DFT results

LAK run on LuScSi2O7 (space group C2), on the lattice of YLuSi2O7 finished: theoretical smallest direct gap = 4.886 eV
GGA-PBEsol run on tetragonal ordered Hf0.5Zr0.5O2 (space group P-4m2), 9 GPa (remark: without LO-TO splitting) finished: maximum zone-center phonon frequency (no LO-TO splitting) = 690 cm⁻¹
r²SCAN run on monoclinic zinc metasilicate (space group C2/m), 6 GPa finished: theoretical smallest direct gap = 3.450 eV
r²SCAN run on CoCu (space group P63/mmc) finished: heat of formation = 0.11 eV atom⁻¹
GGA-PBEsol run on cubic dicobalt phosphide (space group Fm-3m) finished: a-axis length = 5.095 Å, volumetric mass density = 7.473 g/cm³, nearest-neighbor distance averaged over all atoms = 2.206 Å, shortest center-to-vertex distance in the P coordination polyhedron = 2.206 Å, maximum first-shell bond length around phosphorus = 2.206 Å; vs measured: Co2P (Pnma): density = 7.55 g/cm³ (X-ray)
Stillinger-Weber (force field) run on orthorhombic CdZnSSe (space group Pmm2), ε_biax = +1.5% in the (100) plane finished: strain energy per atom = 4.144 meV atom⁻¹, direction-averaged in-plane stress σ_ip (positive for tension) = 1.841 GPa
PET-OMat-S (machine-learned potential) run on tetragonal ordered Cd0.25Mg0.75O (space group P-4m2) finished: single-crystal elastic constant C44 = 56.31 GPa
PET-OMAD-S (machine-learned potential) run on monoclinic TiSn3S4Se4 (space group Cm), -1.5% uniaxial deformation along [100] finished: volume = 23.6 Å3/atom
GGA-PBEsol run on CrFeCo4Ge2 (space group R-3m), +2% biaxial strain in the (0001) plane, other dimensions held finished: nearest-neighbor distance averaged over all atoms = 2.438 Å, shortest center-to-vertex distance in the Ge coordination polyhedron = 2.438 Å, maximum first-shell bond length around germanium = 2.897 Å
GGA-PBEsol run on monoclinic Sb3Ga3P2As4 (space group Cm) finished: volumetric mass density = 5.528 g/cm³, nearest-neighbor distance averaged over all atoms = 2.485 Å, a-axis length = 15.22 Å, cell length b = 3.998 Å, unit-cell edge length c = 9.692 Å, β (conventional cell) = 107.6 °
GGA-PBE run on tetragonal RbKHgO2 (rubidium potassium mercury oxide) (space group I4mm) finished: a-axis length = 4.131 Å, unit-cell edge length c = 14.28 Å, volumetric mass density = 4.867 g/cm³, nearest-neighbor distance averaged over all atoms = 2.299 Å
GGA-PBE run on orthorhombic LaTiNO2 (space group Pmma), 5 GPa finished: volume = 12.2 Å3/atom
r²SCAN run on orthorhombic CaZn3O4 (calcium zinc oxide) (space group Amm2) (remark: doubtful) finished: directionally averaged hole effective mass (harmonic mean) = 0.738 mₑ
revPBE run on rock-salt germanium monoselenide finished: volume = 24.2 Å3/atom; vs measured: GeSe (Pnma): volume = 22.57 Å³/atom (diffraction)
PBE+D3(BJ) run on orthorhombic chromium(VI) oxide (space group Ama2), ε_biax = -2.4% in the (001) plane finished: theoretical bandgap = 1.87 eV; vs measured: unstrained CrO3 (Ama2): optical gap = 2.0 eV
rSCAN run on orthorhombic TiPtSi4 (titanium platinum silicide) (space group Amm2) (remark: doubtful: it includes the strain energy of another functional's geometry) finished: heat of formation = -0.14 eV atom⁻¹